{"compound": "RbNaNb2S4", "space_group": "P-3m1", "method": "r2SCAN meta-GGA", "crystallographic density D_x [g/cc]": 4.49, "E_hull (compound itself excluded from the hull) [meV per atom]": 33, "energy of cohesion [eV per atom]": 4.69}
{"compound": "KYPt₂Sb₂", "space_group": "P6₃/mmc", "method": "GGA-PBEsol", "enthalpy of formation [eV per atom]": -0.78}
{"compound": "Th2SiN4", "space_group": "Fddd", "method": "r2SCAN meta-GGA", "enthalpy of formation [eV per atom]": -1.62}
{"compound": "Na₂SeO₄", "space_group": "Fddd", "lab value": "volume = 13.94 Å³/atom (diffraction)", "method": "r2SCAN+rVV10", "atomic volume [A^3/atom]": 13.5}
{"compound": "Na₄HgBi₂", "space_group": "R3̄m", "method": "optB88-vdW", "atomic volume [A^3/atom]": 35.6}
{"compound": "LaAgTi₂O₆", "space_group": "Fm3̄m", "method": "r2SCAN, averaged at 300 K", "⟨m_h*⟩ [m_e]": 2.21}
{"compound": "BeTe", "space_group": "P6₃mc", "method": "a model fitted to full electron-phonon transport (PBEsol, on bands fitted to HSE06's, with spin-orbit coupling)", "maximum p-type power factor (direction-averaged, from a model fitted to full matrix elements) [μW/(cm K²)]": 20}
{"compound": "SrIF", "space_group": "P6₃/mmc", "method": "an optimally tuned hybrid (PBE-based)", "SR exact-exchange weight from optimal tuning [%]": 51.3, "second central moment of the Wannier function used in the tuning procedure [Å²]": 3.10}
{"compound": "KNaB₂O₄", "space_group": "R3", "method": "GGA-PBEsol", "net magnetic moment μ [μB/atom]": 0.00}
{"compound": "CaZn", "space_group": "Pm3̄m", "lab value": "CaZn (CrB type, Cmcm): density = 3.23 g/cm³ (X-ray density, X-ray diffraction)", "method": "DFT-LDA", "crystallographic density D_x [g/cc]": 3.94, "N(E_F) [per eV per atom]": 0.63}
{"compound": "Ba₂GaSn₃H", "space_group": "P3m1", "method": "r2SCAN+rVV10", "net magnetic moment μ [μB/atom]": 0.00}
{"compound": "CaPb₃", "space_group": "Imm2", "lab value": "CaPb3 (Pm-3m): volume = 29.25 Å³/atom (diffraction)", "method": "r2SCAN meta-GGA", "atomic volume [A^3/atom]": 30.4}
{"compound": "CaCdS₂", "space_group": "P4/mmm", "method": "HSE06 hybrid DFT", "enthalpy of formation [eV per atom]": -1.46}
{"compound": "ThRhP", "space_group": "P6₃/mmc", "method": "r2SCAN meta-GGA", "crystallographic density D_x [g/cc]": 10.28, "energy of cohesion [eV per atom]": 6.37, "N(E_F) [per eV per atom]": 0.34}
{"compound": "Y₂Se₂S", "space_group": "Cmcm", "method": "r2SCAN+rVV10", "enthalpy of formation [eV per atom]": -2.27}
{"compound": "CdSnAsP", "space_group": "I2₁2₁2₁", "method": "r2SCAN+rVV10", "calculated Kane energy at the minimum direct band gap [eV]": 4.09, "calculated absorption onset relative to the band gap [eV]": 0.21}